rock-salt PbSe (Fm-3m) by HSE06 → volume 29.4 Å³ per atom [measured: volume = 28.71 Å³/atom (diffraction)]
intermetallic Mn3Rh (Pm-3m) by PBEsol → lattice constant a 3.552 Å, density 9.920 g/cm³, mean distance to the nearest neighbour 2.512 Å, shortest distance between two atoms 2.512 Å
palladium platinum germanide PdPt3Ge2 (Pmc2_1) by MACE-MPA-0 (machine-learned potential) (remark: doubtful: it relaxed to a cell whose proportions differ from the given one's by over 8%) → volume 15.8 Å³ per atom
UOSe(1 0 0) slab (P4/nmm), 3.8 Å film by r2SCAN → largest spin moment on one atom 2.067 μB
Pd5ZnSe (P4/mmm) by PBEsol+DMFT → largest lasting moment of a d shell in the paramagnet 0.024 μB, largest instantaneous moment of a d shell 0.674 μB
niobium telluride Nb3Te4 (P6_3/m), Br substitutional on Te (Br_Te) (6-fold site), 1 in 16 by r²SCAN+D3(BJ) → density of states within about 0.4 eV of the Fermi level 0.375 states/eV per atom
WPt6In (P4/mmm) by HSE06 → density of states within about 0.4 eV of the Fermi level 0.481 states/eV per atom
intermetallic Zr3In2Al (P4/mmm) by PET-OMAD-S (machine-learned potential) → elastic constant C44 82.43 GPa, Poisson's ratio (Hill average) 0.281, longitudinal speed of sound in a polycrystal 4.864 km/s, transverse speed of sound in a polycrystal 2.682 km/s, elastic Debye temperature 325.9 K